Simulation summary

| compound | symmetry | functional | remark | result | expt. |
|---|---|---|---|---|---|
| Zn2Al | I4/mmm | vdW-DF3-opt2 | - | lowest optical phonon at the zone centre (negative if imaginary) 105.5 cm⁻¹ | - |
| PbGeSi₄ | P3m1 | DFT (PBEsol) | without LO-TO splitting | top optical phonon 469 cm-1 | - |
| PtS | P42/m | r2SCAN meta-GGA | - | volume 17.2 Å³/atom | PtS (P42/mmc): volume 18.36 Å³/atom (diffraction) |
| RbClF | I4/mmm | BLYP | - | energy of formation -1.89 eV/atom | - |
| Cd₂Mg₂Cs₄As₃P | Fmm2 | WC | - | computed band gap 0.64 eV | - |
| Zn₂La₄SrBaO₁₀ | I422 | r2SCAN meta-GGA | - | mean electronic relative permittivity 4.398; long-wavelength refractive index (mean over directions) 2.097; birefringence (extraordinary less ordinary index) -0.037 | - |
| Mo-Rh-Pt-Al compound MoRhPt₂Al₄ | P4mm | HSE06 hybrid DFT | - | computed band gap 0.00 eV | - |
| KRbLaYS4 | P2/m | MACE-MPA-0 (machine-learned potential) | - | volume 28.9 Å³/atom | - |